Calculated properties

Q: What does GGA-PBEsol give for KCdSbBr5Cl in P1 (remark: doubtful)?
A: The mh* (harmonic average over directions) is 3.480 m_e.

Q: What does MACE-MPA-0 (machine-learned potential) give for SrWS4 in I41/a, no. 88?
A: The bulk modulus K is 40 GPa.

Q: What does GGA-PBEsol give for ordered Cs1.5KLi0.5Sb in R-3m, no. 166?
A: The me* is 0.17 m_e.

Q: What does GGA-PBEsol give for V6IrNi in Pm-3, no. 200?
A: The Hill-averaged Poisson ratio is 0.293, the polycrystalline longitudinal sound velocity is 6.559 km/s, the shear sound speed (polycrystalline) is 3.549 km/s and the Debye temperature derived from elastic moduli is 504.5 K.

Q: What does PET-OMat-S (machine-learned potential) give for ordered Ga0.2Al0.8N in Immm, no. 71 (at 3 GPa)?
A: The average volume per atom is 9 A^3/atom.

Task: estimate the HSE06 hybrid DFT result for MgTiPtPd in F-43m, no. 216.
Answer: density of electronic states g(E) within roughly 0.2 eV on either side of the Fermi level 0.543 states/eV per atom, avg. Fermi velocity vF 5.306 10⁵ m/s, GH 35.31 GPa, VRH-averaged elastic modulus E 98.49 GPa, elastic tensor component C11 169.7 GPa and elastic tensor component C12 149.2 GPa

Q: What does BEEF-vdW give for γ-titanium aluminide (-3% uniaxial strain along [001])?
A: The lowest zone-centre optic mode frequency (negative when imaginary) is 279.1 1/cm.

Task: estimate the PBEsol+DMFT result for Sr2Fe2OS2Cl2 in I4/mmm, no. 139 (-2% uniaxial strain along [001]).
Answer: maximum long-time d-shell magnetic moment in the paramagnetic phase 3.831 Bohr magnetons and max. d-shell μ_inst 3.854 Bohr magnetons

Q: What does GGA-PBEsol give for beta-NbNO (+1.5% biaxial strain in the (010) plane, other dimensions held)?
A: The static relative permittivity is 32.

Task: estimate the GGA-PBEsol result for SrMgGaAl2 in Imm2, no. 44.
Answer: formation energy per atom -0.3 eV/atom

Task: estimate the r2SCAN meta-GGA result for Pd2AuSn2 in P-3m1.
Answer: computed band gap Eg 0.0 eV

Task: estimate the HSE03 result for CsSn4Bi3 in P4/mmm, no. 123 (remark: without LO-TO splitting).
Answer: top zone-centre optical mode 141 1/cm

Task: estimate the r2SCAN meta-GGA result for Si in Ia-3 (+0.5% biaxial strain in the (111) plane).
Answer: average volume per atom 18 A^3/atom
As measured, unstrained Si (Ia-3) has a volume of 18.26 Å³/atom (diffraction).

Task: estimate the MACE-MPA-0 (machine-learned potential) result for BiSb3O8 in C2, no. 5.
Answer: shear sound speed (polycrystalline) 2.737 km/s and Debye temperature derived from elastic moduli 375.9 K

Task: estimate the GGA-PBEsol result for HfAuAl in F-43m.
Answer: formation energy per atom -0.5 eV/atom

Q: What does r2SCAN meta-GGA give for ordered LaW2PbSi0.5Ge0.5C in I4mm, no. 107?
A: The formation energy per atom is -0.1 eV/atom.